First-principles data

HISS+SOC predicts that a double perovskite strontium yttrium tantalate(010) slab (film thickness 11.7 Å) has a calculated smallest direct gap of 5.501 eV. Experiment gives bulk Sr2YTaO6 (P21/c) an optical gap of 4.7 eV (at room temperature, from the onset of optical absorption).